Relaxed structures from a DFT study of Mo on Pb's site in PbZrO3 (Pbam)

They can include metastable forms and reference structures, such as a clean host or a free molecule. Learned potentials proposed many of the starting structures, and made any amorphous part.

A periodic cell (MoO48Pb15Zr16, charge +4), relaxed in DD-RSH-CAM with forces of up to 0.17 eV/Å left:
80
Lattice="-5.9157 0 8.2202 5.9157 0 8.2202 0 11.8259 0" pbc="T T T"
O 0.02 3.003 1.622
O -0.199 9.115 1.959
Zr -1.339 7.308 2.058
O 0.068 5.906 2.263
O 0.208 0.329 2.738
Mo 1.413 0.708 4.111
O -1.665 1.972 4.11
O 1.542 2.38 4.109
Pb -1.803 4.384 4.111
Pb 1.817 7.192 4.111
O -1.592 7.739 4.111
Pb -1.222 10.104 4.109
O 1.271 10.221 4.11
O 2.743 0.164 5.497
O 0.207 0.328 5.483
O 2.892 5.804 5.638
O -2.962 5.988 5.913
O 0.068 5.907 5.955
O -2.911 0.034 6.098
Zr 4.362 1.54 6.122
Zr -1.569 1.562 6.107
Zr -1.339 7.307 6.164
Zr 1.539 10.202 6.173
Zr -4.317 10.438 6.166
O -3.11 8.792 6.289
O -0.199 9.114 6.263
O -2.804 3.132 6.435
Zr 1.468 4.417 6.404
O 2.851 8.791 6.35
O 3.102 3.085 6.502
O 0.02 3.003 6.595
Pb -4.04 7.467 7.989
Pb -4.827 1.548 8.141
Pb -1.646 4.281 8.129
Pb 4.788 10.279 8.133
O -1.23 1.161 8.243
O 4.685 1.157 8.2
O -4.221 4.83 8.169
O -1.722 7.191 8.211
O 4.195 7.196 8.23
O 1.209 10.66 8.154
Pb 1.089 1.548 8.301
Pb 4.27 4.283 8.313
O 1.692 4.828 8.272
Pb -1.126 10.282 8.308
O -4.706 10.657 8.286
Pb 1.876 7.469 8.454
O -2.814 3.085 9.941
O 3.113 3.134 10.006
Zr -4.449 4.417 10.037
O 0.153 2.847 10.095
O -3.064 8.789 10.09
O -0.115 8.954 10.059
O 2.809 8.796 10.151
O 3.001 0.038 10.345
Zr -1.557 1.537 10.319
Zr 4.347 1.562 10.332
Zr 1.424 4.487 10.313
Zr -1.377 7.415 10.289
Zr -4.375 10.202 10.268
Zr 1.598 10.438 10.276
O -0.053 5.873 10.483
O 2.95 5.992 10.525
O -0.076 11.782 10.514
O -3.026 5.803 10.805
O -3.171 0.163 10.941
Pb 1.139 1.536 12.326
O -1.209 1.806 12.331
O 1.695 4.125 12.331
Pb -1.55 4.705 12.327
O -1.592 7.622 12.33
Pb 1.89 7.551 12.334
O 1.359 10.15 12.331
Pb -1.047 10.383 12.335
O -0.077 11.78 14.149
O -0.049 5.876 14.178
Zr 1.424 4.486 14.348
Zr -1.377 7.413 14.371
O 0.149 2.849 14.572
O -0.118 8.956 14.596

A periodic cell (MoO48Pb15Zr16, charge +3, net moment 1 μB), relaxed in DD-RSH-CAM with forces of up to 0.12 eV/Å left:
80
Lattice="-5.9157 0 8.2202 5.9157 0 8.2202 0 11.8259 0" pbc="T T T"
O 0.033 2.997 1.616
O -0.196 9.106 1.942
Zr -1.522 1.502 2.115
Zr -1.333 7.309 2.076
O 0.068 5.898 2.248
O 0.147 0.25 2.667
Mo 1.44 0.749 4.11
O -1.638 1.951 4.11
O 1.524 2.426 4.109
Pb -1.814 4.296 4.11
Pb 1.821 7.232 4.11
O -1.597 7.713 4.11
Pb -1.172 10.217 4.109
O 1.302 10.238 4.11
O 0.147 0.25 5.553
O 2.74 0.17 5.6
O 2.895 5.817 5.633
O -2.98 6.006 5.939
O 0.071 5.899 5.97
O -2.909 0.019 6.084
Zr -1.521 1.503 6.103
Zr 4.332 1.515 6.127
Zr -1.332 7.309 6.145
Zr 1.531 10.244 6.182
Zr -4.324 10.428 6.158
O -3.112 8.794 6.304
O -0.196 9.106 6.278
O -2.773 3.139 6.397
Zr 1.478 4.409 6.401
O 2.849 8.803 6.355
O 3.111 3.095 6.499
O 0.033 2.998 6.6
Pb -4.026 7.473 7.997
Pb -4.831 1.528 8.128
Pb -1.633 4.253 8.093
Pb 4.779 10.23 8.147
O -1.235 1.172 8.245
O 4.679 1.169 8.196
O -4.223 4.807 8.169
O -1.713 7.208 8.213
O 4.204 7.211 8.227
O 1.201 10.65 8.179
Pb 1.086 1.529 8.311
Pb 4.283 4.255 8.348
O 1.691 4.807 8.271
Pb -1.135 10.235 8.292
O -4.714 10.647 8.26
Pb 1.891 7.475 8.446
O -2.804 3.095 9.943
O 3.144 3.142 10.043
Zr -4.439 4.409 10.039
O 0.164 2.842 10.107
O -3.067 8.802 10.084
O 2.807 8.799 10.133
O -0.123 8.952 10.064
Zr -1.585 1.513 10.314
Zr 1.426 4.475 10.309
Zr -1.385 7.41 10.285
Zr -4.384 10.244 10.257
Zr 1.59 10.428 10.283
O 3.003 0.023 10.357
O -0.059 5.869 10.503
O 2.932 6.01 10.499
O -0.071 11.792 10.527
O -3.176 0.169 10.838
O -3.024 5.816 10.808
Pb 1.107 1.534 12.326
O -1.239 1.793 12.33
O 1.701 4.139 12.33
Pb -1.53 4.685 12.325
Pb 1.914 7.514 12.335
O -1.613 7.641 12.33
O 1.338 10.137 12.33
Pb -1.065 10.372 12.336
O -0.072 11.79 14.134
O -0.055 5.871 14.157
Zr 1.426 4.473 14.351
Zr -1.386 7.406 14.374
O 0.16 2.844 14.558
O -0.126 8.953 14.59

A periodic cell (MoO48Pb15Zr16, charge +2, net moment 2 μB), relaxed in DD-RSH-CAM with forces of up to 0.13 eV/Å left:
80
Lattice="-5.9157 0 8.2202 5.9157 0 8.2202 0 11.8259 0" pbc="T T T"
O 0.039 2.95 1.715
Zr -1.39 7.357 2.038
O -0.277 9.116 1.967
Zr 1.399 4.421 2.051
O 0.055 5.955 2.248
O 0.307 0.44 2.722
O -1.374 1.874 4.108
O 1.455 3.501 4.075
Pb -1.886 4.567 4.124
Pb 1.81 7.459 4.094
O -1.669 7.697 4.109
O 1.343 9.996 4.107
Pb -1.102 10.152 4.136
Mo 0.553 1.735 4.243
O 0.227 0.301 5.576
O 2.948 5.783 5.692
O -2.91 5.867 5.881
O 0.028 5.901 5.962
Zr 1.595 10.404 6.117
O -2.849 11.736 6.102
O 3.078 11.733 6.061
Zr 4.384 1.434 6.152
Zr -1.617 1.465 6.249
O 0.157 2.77 6.157
Zr 1.428 4.414 6.152
Zr -1.388 7.34 6.182
Zr -4.357 10.408 6.185
O -3.193 8.693 6.324
O 2.721 8.709 6.327
O -0.266 9.086 6.255
O -2.833 3.027 6.445
O 3.127 3.003 6.452
O 4.764 1.115 8.233
O -1.142 1.242 8.202
Pb -4.762 1.663 8.204
Pb -1.863 4.324 8.247
Pb 4.109 4.273 8.225
O 1.634 4.575 8.167
O -4.179 4.702 8.248
O -1.762 7.214 8.231
O 4.163 7.231 8.205
Pb -4.108 7.587 8.206
Pb 1.826 7.579 8.25
Pb 4.749 10.205 8.168
O 1.187 10.528 8.181
Pb 1.189 1.649 8.28
Pb -1.151 10.196 8.301
O -4.747 10.526 8.264
O -2.805 3.024 9.974
O 3.076 2.988 9.974
O 0.178 2.831 10.104
O -3.192 8.731 10.111
O 2.725 8.694 10.104
O -0.204 8.992 10.128
Zr 4.358 1.469 10.209
Zr -1.544 1.457 10.289
Zr 1.4 4.481 10.271
Zr -1.424 7.364 10.296
Zr -4.316 10.428 10.332
Zr 1.585 10.409 10.26
O -2.789 11.704 10.338
O 3.085 11.744 10.334
O -0.049 5.884 10.443
O 3.01 5.853 10.516
O 0.106 0.036 10.56
O -2.948 5.805 10.726
Pb 1.082 1.523 12.286
O -1.283 1.738 12.329
O 1.634 4.147 12.331
Pb -1.673 4.54 12.324
Pb 1.839 7.586 12.349
O -1.663 7.704 12.328
O 1.379 10.04 12.325
Pb -1.068 10.302 12.32
O 0.091 0.024 14.066
O -0.056 5.888 14.208
Zr 1.393 4.487 14.379
Zr -1.425 7.376 14.364
O -0.202 8.985 14.513
O 0.149 2.874 14.654

A periodic cell (MoO48Pb15Zr16, charge +1, net moment 3 μB), relaxed in DD-RSH-CAM with forces of up to 0.11 eV/Å left:
80
Lattice="-5.9157 0 8.2202 5.9157 0 8.2202 0 11.8259 0" pbc="T T T"
O 0.038 5.92 2.018
O -0.244 9.034 2.038
Zr 1.413 4.438 2.128
Zr -1.427 7.309 2.059
O 0.242 2.785 2.439
O 0.057 0.101 2.537
Mo 0.469 1.471 4.102
O -1.502 1.644 4.104
Pb -1.81 4.101 4.109
O 1.898 4.631 4.108
O -1.724 7.388 4.106
Pb 1.793 7.682 4.115
O 1.325 10.021 4.106
Pb -1.116 10.194 4.119
O 0.056 0.1 5.67
O 0.239 2.787 5.765
O 3.227 3.136 6.148
Zr 1.411 4.44 6.088
O -3.149 8.761 6.098
Zr 1.549 10.43 6.145
O 2.987 11.815 6.096
O -2.956 0.005 6.229
Zr 4.364 1.418 6.152
O -2.752 3.053 6.172
O 0.034 5.917 6.195
Zr -1.43 7.307 6.157
O 2.716 8.722 6.171
O -0.246 9.036 6.168
Zr -4.374 10.377 6.213
Zr -1.576 1.424 6.255
O -2.949 5.893 6.468
O 2.959 5.922 6.534
Pb -4.702 1.777 8.025
Pb 4.049 4.43 8.085
Pb 1.864 7.41 8.062
O -1.144 1.53 8.228
O 4.775 1.531 8.206
O 1.568 4.127 8.172
O -1.62 7.651 8.222
O 4.294 7.655 8.212
Pb -1.176 9.987 8.203
Pb 4.74 9.982 8.242
O -4.731 10.379 8.249
O 1.182 10.376 8.181
O -4.347 4.128 8.26
Pb 1.212 1.768 8.43
Pb -1.858 4.43 8.357
Pb -4.06 7.409 8.383
O -2.957 5.92 9.899
O 2.965 5.897 9.962
O 2.958 0.002 10.194
Zr 4.335 1.42 10.179
O 3.162 3.052 10.25
O -0.043 5.867 10.209
Zr 1.534 10.378 10.226
Zr -1.549 1.412 10.284
O 0.267 2.799 10.274
O -2.688 3.137 10.291
Zr 1.441 4.517 10.276
Zr -1.388 7.353 10.304
O -3.201 8.717 10.258
O 2.763 8.757 10.333
O -0.208 9.007 10.252
Zr -4.369 10.429 10.29
O -2.936 11.82 10.336
O 0.02 0.022 10.565
Pb 1.106 1.519 12.337
O -1.313 1.736 12.328
Pb -1.74 4.141 12.325
O 1.752 4.429 12.326
O -1.75 7.385 12.327
Pb 1.824 7.775 12.325
O 1.318 10.12 12.326
Pb -1.058 10.355 12.35
O 0.02 0.019 14.073
O 0.271 2.791 14.379
Zr 1.442 4.518 14.379
O -0.04 5.87 14.44
Zr -1.389 7.348 14.353
O -0.214 9.014 14.388

A periodic cell (MoO48Pb15Zr16, net moment 4 μB), relaxed in DD-RSH-CAM with forces of up to 0.18 eV/Å left:
80
Lattice="-5.9157 0 8.2202 5.9157 0 8.2202 0 11.8259 0" pbc="T T T"
O -0.111 8.868 1.803
O 0.243 2.75 1.996
Zr -1.401 7.357 2.046
O -0.175 11.587 2.11
O -0.049 5.829 2.152
O -1.355 1.404 4.1
Mo 0.444 2.497 4.092
O 1.733 4.11 4.095
Pb -1.927 4.597 4.072
O -1.647 7.596 4.104
O 1.267 10.111 4.101
Pb -1.057 10.511 4.125
Pb 1.898 7.469 4.169
O -2.957 5.857 5.819
O 2.917 5.935 5.851
O -0.007 5.846 6.042
O 2.977 -0.001 6.071
Zr 4.351 1.457 6.13
Zr 1.576 10.43 6.135
O -0.147 11.618 6.082
O -3.007 0.014 6.17
Zr -1.554 1.401 6.202
O 0.225 2.765 6.179
Zr 1.485 4.492 6.194
Zr -1.377 7.329 6.166
Zr -4.382 10.38 6.168
O -3.147 8.713 6.286
O 2.756 8.74 6.29
O -2.767 3.031 6.36
O 3.19 3.111 6.383
O -0.133 8.884 6.398
Pb -4.764 1.57 8.138
Pb -1.088 10.224 8.076
O 4.737 1.34 8.19
O -1.177 1.378 8.241
Pb -1.81 4.257 8.171
O -4.165 4.566 8.205
O 1.732 4.571 8.223
O -1.785 7.159 8.21
O 4.147 7.178 8.201
Pb 1.827 7.618 8.174
O -4.684 10.459 8.205
O 1.241 10.49 8.208
Pb 1.167 1.556 8.314
Pb 4.101 4.252 8.262
Pb -4.097 7.602 8.26
Pb 4.812 10.234 8.373
O 3.17 3.041 10.073
O -2.673 3.152 10.102
O -3.131 8.752 10.089
O 2.817 8.762 10.087
O -0.132 8.932 10.068
Zr 4.352 1.379 10.223
O 0.272 2.759 10.151
Zr -4.462 4.517 10.221
O -2.998 0.029 10.318
O 2.853 0.052 10.258
Zr -1.581 1.413 10.29
Zr 1.386 4.485 10.273
Zr -1.402 7.379 10.265
Zr -4.347 10.4 10.291
Zr 1.512 10.351 10.271
O -0.078 5.834 10.374
O -3.007 5.928 10.573
O 2.948 5.86 10.586
O -0.03 11.804 10.553
Pb 1.11 1.576 12.241
Pb -1.81 4.37 12.205
O -1.294 1.797 12.317
O 1.621 4.1 12.319
O -1.657 7.664 12.319
O 1.321 10.055 12.324
Pb 1.891 7.527 12.42
Pb -1.064 10.321 12.434
O -0.022 11.791 14.082
O -0.004 5.883 14.273
Zr 1.394 4.448 14.362
Zr -1.386 7.344 14.381
O 0.225 2.786 14.546
O -0.177 8.967 14.483

A periodic cell (MoO48Pb15Zr16, charge -1, net moment 3 μB), relaxed in DD-RSH-CAM with forces of up to 0.14 eV/Å left:
80
Lattice="-5.9157 0 8.2202 5.9157 0 8.2202 0 11.8259 0" pbc="T T T"
O 0.293 2.677 2.026
Zr 1.421 4.498 2.011
O -0.161 8.888 1.981
O -0.147 11.576 2.002
O -0.087 5.791 2.091
Zr -1.415 7.323 2.075
O -1.146 1.21 4.103
Mo 0.443 2.547 4.099
O 1.732 4.234 4.101
Pb -1.724 4.381 4.105
O -1.729 7.49 4.101
Pb 1.818 7.743 4.118
O 1.252 10.166 4.102
Pb -1.065 10.525 4.062
O -2.788 3.03 5.935
O 2.797 8.745 6.021
O 2.96 0.015 6.108
O -0.09 5.798 6.103
Zr -1.417 7.336 6.128
O -2.961 0.008 6.209
Zr -1.545 1.44 6.187
Zr 4.394 1.402 6.162
O 0.294 2.682 6.168
O 3.276 3.152 6.189
Zr 1.415 4.509 6.194
O -3.125 8.765 6.169
O -0.147 8.884 6.237
Zr -4.377 10.427 6.187
Zr 1.591 10.435 6.154
O -0.134 11.594 6.228
O 2.921 5.865 6.407
O -3.103 5.993 6.4
Pb 4.205 4.487 7.867
Pb -1.093 10.188 7.912
Pb -4.035 7.51 8.098
O -1.249 1.513 8.213
O 4.662 1.489 8.212
Pb -4.733 1.768 8.164
Pb 1.171 1.761 8.242
O -4.323 4.122 8.213
O 1.574 4.126 8.207
O 4.228 7.545 8.209
O -1.693 7.558 8.214
O -4.628 10.23 8.216
O 1.306 10.224 8.211
Pb 1.871 7.55 8.358
Pb -1.751 4.483 8.524
Pb 4.819 10.195 8.511
O -3.005 5.872 9.981
O 2.807 6.002 10.05
O -0.151 5.768 10.084
O 2.951 0.011 10.247
Zr 4.371 1.446 10.232
O 0.249 2.74 10.184
O -2.646 3.148 10.232
Zr 1.522 10.434 10.244
O -2.96 0.014 10.3
Zr -1.534 1.404 10.259
Zr 1.445 4.505 10.28
Zr -1.415 7.391 10.28
O 2.789 8.765 10.253
Zr -4.315 10.42 10.269
O -3.129 8.737 10.393
O -0.081 8.864 10.369
O 3.123 3.025 10.5
O -0.037 11.76 10.487
O -1.26 1.766 12.321
Pb 1.172 1.779 12.265
Pb -1.728 4.134 12.328
O 1.211 4.255 12.317
O -1.742 7.274 12.321
Pb 1.814 7.783 12.319
O 1.398 10.127 12.324
Pb -1.017 10.298 12.363
O -0.046 11.739 14.157
Zr 1.452 4.486 14.346
O -0.091 8.873 14.251
Zr -1.417 7.388 14.367
O 0.232 2.756 14.484
O -0.155 5.755 14.558

A periodic cell (MoO48Pb15Zr16, charge -2, net moment 2 μB), relaxed in DD-RSH-CAM:
80
Lattice="-5.9157 0 8.2202 5.9157 0 8.2202 0 11.8259 0" pbc="T T T"
O 0.25 2.703 1.941
O -0.107 8.867 1.862
Zr 1.431 4.441 2.086
Zr -1.391 7.365 2.065
O -0.186 11.584 2.088
O -0.129 5.769 2.286
O -1.408 1.249 4.104
Mo 0.309 2.568 4.106
O 1.792 4.098 4.107
Pb -1.603 4.59 4.12
Pb 1.945 7.428 4.078
O -1.741 7.652 4.105
O 1.252 10.158 4.107
Pb -1.078 10.565 4.104
O -0.14 5.766 5.931
O 2.884 5.924 5.901
O 2.938 0.022 6.09
Zr 4.343 1.42 6.141
Zr 1.427 4.447 6.126
O -3.199 6.136 6.117
Zr -1.393 7.374 6.145
Zr 1.604 10.375 6.139
O -0.191 11.583 6.127
O -3.024 0.071 6.24
Zr -1.497 1.494 6.156
Zr -4.37 10.42 6.178
O 0.252 2.702 6.274
O -2.722 3.138 6.275
O 3.218 3.131 6.327
O 2.826 8.765 6.261
O -3.03 8.86 6.387
O -0.105 8.868 6.351
Pb -1.127 10.347 7.916
Pb -4.059 7.519 8.03
Pb -4.741 1.591 8.106
O 4.734 1.331 8.173
Pb 4.069 4.34 8.151
O -4.205 4.507 8.244
O 1.711 4.509 8.186
O -1.725 7.192 8.21
O 4.188 7.18 8.223
O -4.687 10.491 8.224
O 1.223 10.485 8.209
O -1.186 1.333 8.258
Pb 1.173 1.595 8.319
Pb -1.846 4.332 8.279
Pb 1.868 7.517 8.376
Pb 4.796 10.343 8.514
O 2.877 8.848 10.046
O 0.259 2.764 10.121
O -2.706 3.127 10.097
O 2.901 0.063 10.189
O 3.186 3.129 10.151
Zr -1.405 7.39 10.246
O -3.094 8.763 10.204
O -0.057 8.876 10.24
Zr 1.556 10.42 10.246
Zr -1.57 1.431 10.292
Zr 4.418 1.496 10.273
Zr 1.411 4.496 10.292
O -0.129 5.8 10.296
O 2.727 6.122 10.323
Zr -4.311 10.38 10.293
O -2.965 0.016 10.351
O -3.035 5.933 10.536
O -0.031 11.788 10.586
Pb 1.103 1.668 12.337
O -1.257 1.828 12.327
O 1.379 4.196 12.327
Pb 1.856 7.496 12.314
O -1.654 7.556 12.328
O 1.404 10.092 12.324
Pb -0.985 10.277 12.289
Pb -1.746 4.414 12.351
O -0.029 11.792 14.069
Zr 1.41 4.5 14.361
O -0.14 5.79 14.356
Zr -1.407 7.398 14.401
O -0.034 8.854 14.44
O 0.267 2.761 14.524

A periodic cell (MoO48Pb15Zr16, charge -3, net moment 1 μB), relaxed in DD-RSH-CAM with forces of up to 0.12 eV/Å left:
80
Lattice="-5.9157 0 8.2202 5.9157 0 8.2202 0 11.8259 0" pbc="T T T"
O 0.249 2.65 1.948
O -0.084 5.891 2.022
O -0.141 8.918 1.961
O -0.123 11.577 2.015
Zr 1.287 4.446 2.143
Zr -1.424 7.394 2.061
O -1.222 1.134 4.068
Mo 0.304 2.692 4.107
Pb -1.685 4.452 4.064
O -1.718 7.53 4.109
Pb 1.813 7.717 4.089
O 1.276 10.156 4.091
Pb -1.088 10.574 4.069
O 1.813 4.309 4.153
O 2.775 8.722 6.034
Zr -1.467 1.59 6.084
O -0.081 5.836 6.105
Zr -1.419 7.363 6.145
Zr 1.606 10.43 6.141
O 2.989 11.819 6.065
Zr 4.393 1.431 6.174
O -2.927 2.967 6.163
O 3.242 3.136 6.228
Zr 1.392 4.469 6.174
O -3.112 8.772 6.23
O -0.16 8.91 6.247
Zr -4.329 10.464 6.186
O -0.097 11.617 6.166
O -2.86 11.776 6.216
O 0.302 2.712 6.256
O -3.109 5.99 6.428
O 2.908 5.89 6.503
Pb -1.151 10.384 7.797
Pb 4.177 4.499 7.89
Pb -4.654 1.829 8.104
Pb -4.041 7.497 8.126
O -1.195 1.421 8.221
O 4.646 1.359 8.197
O 1.579 4.146 8.248
O -1.681 7.486 8.242
O 4.219 7.604 8.201
O -4.62 10.268 8.214
O 1.306 10.286 8.195
Pb 1.204 1.788 8.28
O -4.333 4.17 8.256
Pb 1.882 7.484 8.255
Pb -1.913 4.53 8.525
Pb 4.835 10.316 8.501
O 2.808 6.024 9.995
O -3.009 5.847 10.068
Zr -1.524 1.406 10.234
O 0.256 2.732 10.208
O -0.125 5.782 10.177
Zr 1.537 10.435 10.215
O 2.973 11.801 10.223
Zr 4.413 1.482 10.253
O -2.677 3.107 10.252
Zr 1.469 4.521 10.292
Zr -1.408 7.383 10.287
O 2.783 8.779 10.27
Zr -4.31 10.42 10.268
O -2.933 11.821 10.309
O -3.129 8.724 10.386
O 3.111 3.031 10.456
O -0.069 8.85 10.466
O -0.018 11.761 10.55
Pb 1.164 1.784 12.233
O -1.243 1.769 12.32
Pb -1.731 4.158 12.262
O 1.185 4.216 12.342
O -1.779 7.251 12.34
Pb 1.8 7.817 12.28
O 1.453 10.144 12.336
Pb -0.986 10.34 12.356
O -0.01 11.759 14.14
O -0.078 8.874 14.225
Zr 1.445 4.493 14.36
Zr -1.405 7.404 14.369
O 0.169 2.799 14.542
O -0.15 5.788 14.565

A periodic cell (MoO48Pb15Zr16, charge -4), relaxed in DD-RSH-CAM:
80
Lattice="-5.9157 0 8.2202 5.9157 0 8.2202 0 11.8259 0" pbc="T T T"
O 0.334 2.627 1.935
O -0.038 5.937 1.985
O -0.177 8.931 1.959
O -0.103 11.599 2.032
Zr -1.462 1.577 2.095
Zr 1.296 4.449 2.108
Zr -1.429 7.383 2.056
O -1.214 1.102 4.106
Mo 0.264 2.716 4.106
O 1.853 4.279 4.105
Pb -1.597 4.454 4.101
O -1.718 7.558 4.105
Pb 1.813 7.722 4.105
O 1.276 10.152 4.105
Pb -1.101 10.584 4.111
O 2.766 8.72 6.032
Zr -1.462 1.577 6.117
Zr 1.292 4.455 6.099
O 3.001 11.802 6.096
Zr 4.4 1.415 6.209
O -2.93 2.943 6.213
O 3.241 3.106 6.206
O -0.047 5.934 6.221
Zr -1.433 7.386 6.157
O -3.15 8.752 6.19
Zr -4.344 10.449 6.209
Zr 1.599 10.426 6.154
O -0.104 11.598 6.183
O -2.873 11.761 6.208
O 0.335 2.63 6.279
O -0.172 8.931 6.254
O 2.914 5.862 6.407
O -3.093 5.995 6.475
Pb 4.017 4.5 7.931
Pb -1.127 10.387 7.851
Pb -4.618 1.834 8.097
O -1.225 1.379 8.226
O 4.684 1.374 8.206
O -4.36 4.162 8.229
O 1.575 4.165 8.194
Pb -4.051 7.458 8.2
O -1.701 7.574 8.246
O 4.216 7.559 8.182
O -4.613 10.279 8.223
O 1.304 10.274 8.208
Pb 1.278 1.819 8.334
Pb 1.86 7.487 8.277
Pb -1.876 4.496 8.526
Pb 4.774 10.394 8.598
O 2.822 5.992 9.948
O -3.008 5.87 9.991
O -0.107 5.816 10.136
Zr -1.518 1.416 10.231
O 0.196 2.785 10.167
O 2.986 2.945 10.227
O -2.684 3.106 10.212
O 2.769 8.749 10.223
Zr 1.565 10.452 10.232
O 3.053 11.75 10.225
Zr 1.463 4.501 10.296
Zr -1.402 7.39 10.28
Zr -4.318 10.428 10.276
O -2.922 11.808 10.327
O -3.156 8.716 10.39
O -0.093 8.881 10.458
O 0.015 11.784 10.537
O -1.253 1.77 12.324
Pb 1.118 1.771 12.337
Pb -1.751 4.131 12.349
O 1.212 4.216 12.324
O -1.784 7.279 12.32
Pb 1.802 7.824 12.345
O 1.479 10.141 12.325
Pb -0.986 10.304 12.352
O 0.008 11.772 14.099
O -0.1 8.882 14.174
Zr 1.465 4.508 14.357
Zr -1.409 7.381 14.37
O 0.204 2.77 14.471
O -0.108 5.814 14.499

A periodic cell (MoO48Pb15Zr16, charge +1, net moment 1 μB), relaxed in DD-RSH-CAM with forces of up to 0.21 eV/Å left:
80
Lattice="-5.9157 0 8.2202 5.9157 0 8.2202 0 11.8259 0" pbc="T T T"
O -0.257 9.084 1.942
O 0.17 2.785 2.01
Zr -1.391 7.365 2.044
Zr 1.411 4.426 2.093
O 0.025 5.918 2.218
O 0.191 0.234 2.687
O -1.572 1.796 4.107
Mo 0.493 1.821 4.103
O 1.468 3.666 4.107
Pb -1.896 4.555 4.104
Pb 1.826 7.508 4.109
O -1.68 7.659 4.107
O 1.377 9.972 4.107
Pb -1.071 10.29 4.112
O 0.192 0.233 5.529
O 2.96 5.798 5.721
O -2.925 5.86 5.887
O 0.029 5.919 5.995
Zr 1.412 4.425 6.12
Zr 1.576 10.444 6.11
O -2.837 11.73 6.142
O 3.095 11.729 6.113
Zr -1.546 1.47 6.17
Zr 4.388 1.454 6.155
O 0.17 2.785 6.204
Zr -1.389 7.362 6.17
Zr -4.335 10.41 6.181
O -3.192 8.688 6.337
O 2.722 8.717 6.332
O -0.261 9.085 6.269
O 3.143 3.028 6.444
O -2.812 3.025 6.452
O -1.117 1.223 8.201
O 4.799 1.22 8.236
Pb -4.732 1.637 8.187
Pb 1.186 1.637 8.248
Pb -1.872 4.292 8.222
Pb 4.044 4.293 8.207
O 1.687 4.609 8.179
O -1.772 7.204 8.23
O 4.144 7.205 8.204
Pb -4.103 7.588 8.215
Pb 1.814 7.589 8.22
Pb 4.761 10.23 8.155
O 1.176 10.555 8.175
O -4.225 4.612 8.257
Pb -1.155 10.236 8.279
O -4.738 10.552 8.257
O -2.767 3.034 9.996
O 3.106 3.029 9.982
O 0.208 2.817 10.102
O -3.191 8.719 10.103
O 2.729 8.696 10.09
O -0.196 8.978 10.115
Zr -1.531 1.451 10.279
Zr 4.368 1.469 10.264
Zr 1.396 4.49 10.265
Zr -1.424 7.378 10.288
Zr -4.341 10.442 10.325
Zr 1.579 10.408 10.255
O -2.824 11.73 10.32
O 3.07 11.738 10.293
O -0.061 5.877 10.443
O 2.988 5.862 10.546
O 0.075 11.824 10.566
O -2.96 5.801 10.715
Pb 1.099 1.587 12.318
O -1.281 1.716 12.328
O 1.64 4.129 12.327
Pb -1.701 4.543 12.318
Pb 1.853 7.572 12.338
O -1.668 7.693 12.327
O 1.388 10.044 12.327
Pb -1.038 10.344 12.332
O 0.078 11.824 14.089
O -0.051 5.883 14.214
Zr 1.397 4.486 14.388
Zr -1.423 7.373 14.366
O -0.2 8.981 14.534
O 0.203 2.822 14.562

A periodic cell (MoO48Pb15Zr16, charge -4), relaxed in DD-RSH-CAM:
80
Lattice="-5.9157 0 8.2202 5.9157 0 8.2202 0 11.8259 0" pbc="T T T"
O 0.006 8.902 1.795
O -0.203 11.703 1.792
Zr -1.395 1.443 2.03
O 0.057 5.971 2.019
O -0.002 2.95 2.071
Zr 1.379 4.362 2.062
Zr -1.431 7.298 2.055
Mo 2.712 0.248 4.111
O -1.688 1.538 4.11
Pb -1.891 4.124 4.11
O 1.691 4.637 4.111
Pb 1.913 7.095 4.112
O -1.456 7.711 4.11
Pb -1.603 10.035 4.11
O 1.092 10.559 4.11
O -3.016 6.065 5.905
O -0.002 2.953 6.149
O -2.866 3.151 6.051
Zr 1.577 10.398 6.094
O -3.133 0.258 6.192
Zr -1.394 1.445 6.188
O 3.139 3.271 6.163
Zr 1.38 4.363 6.16
O 0.059 5.975 6.202
O 2.834 6.113 6.17
Zr -1.431 7.299 6.166
O -2.755 9.132 6.155
O 2.619 0.363 6.27
O 2.859 8.833 6.263
O 0.004 8.905 6.427
O -0.201 11.707 6.433
Pb 1.75 7.373 7.809
Pb -1.284 10.085 7.908
Pb -4.339 1.104 8.072
Pb 4.127 4.082 8.079
O -1.729 1.724 8.224
O 4.19 1.724 8.216
O -4.201 4.503 8.229
O 1.716 4.505 8.212
O -1.699 7.433 8.202
O 4.217 7.432 8.239
O -4.349 10.583 8.181
O 1.57 10.581 8.26
Pb 1.569 1.101 8.369
Pb -1.79 4.084 8.362
Pb 4.634 10.083 8.533
Pb -4.166 7.373 8.633
O 0.075 8.827 10.02
O 0.004 0.046 10.184
O 2.782 0.258 10.25
O -3.295 0.365 10.171
O -0.02 2.961 10.215
Zr 1.363 4.363 10.22
O -3.054 8.836 10.178
Zr -1.492 1.381 10.323
O -2.777 3.271 10.277
O -0.023 5.899 10.312
O -3.084 6.114 10.271
Zr -1.345 7.378 10.262
O 3.161 9.132 10.285
Zr 1.444 10.271 10.268
Zr -4.339 10.4 10.347
O 3.05 3.151 10.389
O 2.899 6.065 10.537
Pb 1.842 1.139 12.33
O -1.715 1.862 12.33
Pb -1.769 4.163 12.329
O 1.553 4.571 12.331
Pb 1.673 6.909 12.332
O -1.662 7.366 12.331
Pb -1.355 10.333 12.334
O 1.805 10.599 12.33
Zr -1.493 1.381 14.337
O -0.023 5.898 14.348
O -0.02 2.96 14.446
Zr 1.363 4.362 14.441
Zr -1.344 7.377 14.399
Zr 1.443 10.272 14.393
O 0.003 0.043 14.47
O 0.08 8.823 14.646
